First-principles data

- YRhPt (Imma, #74): MACE-MPA-0 (machine-learned potential) Voigt–Reuss–Hill shear modulus 52.86 GPa, modulus of elasticity (Hill average) 142.0 GPa, Voigt-Reuss-Hill Poisson ratio ν_VRH 0.343, longitudinal wave speed cL in a polycrystal 4.389 km s⁻¹, shear sound speed (polycrystalline) 2.144 km s⁻¹, Debye temperature (elastic) 270.5 K
- FeAu3 (Pmmn, #59): DFT-HSE06 E_f -0.07 eV per atom
- ordered W0.25Mo0.75 (Immm, #71), cell parameters taken from TiMo3: DFT-PBEsol resistivity ρ at 300 K 5.3 μΩ-cm
- ordered Sc0.2Al0.8N (I4/m, #87): DFT-r2SCAN E_f -1.52 eV per atom
- ordered Al0.5Ga0.5PTe3Se (P1, #1): r2SCANh calculated band gap 1.15 eV
- KLi2F3 (Immm): DFT-PBEsol atomic volume 11.5 Å³/atom
- Pt3SSe2Te3 (P3m1, #156): rVV10 lowest zone-center optical phonon frequency (negative if imaginary) 26.57 cm⁻¹
- InGa3Sb4 (P3m1): DFT-PBEsol elastic tensor component C44 21.16 GPa, Voigt-Reuss-Hill Poisson ratio ν_VRH 0.276, empirical-model Hv 3.815 GPa, longitudinal wave speed cL in a polycrystal 3.818 km s⁻¹, shear sound speed (polycrystalline) 2.124 km s⁻¹, Debye temperature (elastic) 226.5 K
- Ni2GeSi (Pmc21): OFR2 E_f -0.39 eV per atom
- InSn (P4/mmm, #123), uniaxially strained by +1% along [100]: DFT-PBEsol (remark: doubtful: the k-mesh, or the interpolation on it, may be too coarse) strain energy 0.639 meV per atom, applied uniaxial stress (σ > 0 for tension) 0.701 GPa
- ZnLa2N2 (I4/mmm, #139): WC average DOS within approximately ±0.4 eV of the Fermi level 0.344 states/eV per atom
- Al2Cu (Pmmm, #47): DFT (LDA) atomic volume 13.8 Å³/atom; vs lab value: Al2Cu (I4/mcm): volume = 14.96 Å³/atom (diffraction)
- Cd6S5Se (P3m1): DFT-r2SCAN atomic volume 25.9 Å³/atom
- ZrGaIn2 (I4/mmm, #139): DFT-HSE06 bulk modulus 93 GPa
- BeO (F-43m): DFT-HSE06 calculated band gap 8.70 eV; vs lab value: BeO (wurtzite, P63mc): band gap = 10.6 eV
- In2SbTe (P4/mmm, #123): HISS lowest zone-center optical phonon frequency (negative if imaginary) 30.99 cm⁻¹
- Cd2Zn4SeS5 (P1, #1), uniaxially strained by +2% along [001]: DFT-r2SCAN strain energy 2.088 meV per atom, applied uniaxial stress (σ > 0 for tension) 1.550 GPa
- SrLa2ZnO5 (I4/mcm, #140): r2SCAN+D3(BJ)-ATM atomic volume 14.7 Å³/atom
- ZnInGaHfN4 (Pm, #6): HISS+SOC atomic volume 13.3 Å³/atom
- TiNbNi2Zn2 (P-3m1, #164): SevenNet-0 (machine-learned potential) atomic volume 13.9 Å³/atom
- LiSn2I5 (C2, #5), uniaxially strained by +2% along [100]: mBEEF applied uniaxial stress (σ > 0 for tension) 0.207 GPa
- Cd3Pb2STe4 (R3m, #160), cell parameters taken from Cd3Hg2STe4: DFT-r2SCAN lowest zone-center optical phonon frequency (negative if imaginary) -31.68 cm⁻¹
- Mg3ZnO4 (P4/mmm): DFT (LDA) (remark: doubtful: it includes the strain energy of another functional's geometry) E_f -2.69 eV per atom
- TaFeIrZn (F-43m, #216): sX-LDA (remark: doubtful) calculated lowest direct band-gap energy E_dir 0.938 eV